TiCoSi (P-62m), +0.5% biaxial strain in the (0001) plane; DFT (PBE); V/N: 13.0 Å3/atom
La2MnHfO6 (P4/mmm); DFT (PBEsol); V/N: 12.6 Å3/atom
HfNb3C4 (P-43m); PET-OMAD-S (machine-learned potential); V/N: 14.2 Å3/atom
B20 NiSi, -0.8% biaxial strain in the (001) plane; PET-MAD-S 1.6 (machine-learned potential); V/N: 11.2 Å3/atom; vs observed: unstrained NiSi (Pnma): volume = 12.09 Å³/atom (diffraction)
Na2PdAgF6 (Fm-3m); PET-MAD-S 1.6 (machine-learned potential); V/N: 15.3 Å3/atom
KMgScN2 (P-4m2), +0.8% uniaxial strain along [001]; DFT (PBEsol); V/N: 19.0 Å3/atom
Ni3Fe (R-3m), +2% uniaxial strain along [11-20]; EAM (force field); V/N: 10.8 Å3/atom; vs observed: unstrained Ni3Fe (Pm-3m): volume = 11.14 Å³/atom (diffraction)
PbZnSSe (P3m1), at 6 GPa; WC; V/N: 25.1 Å3/atom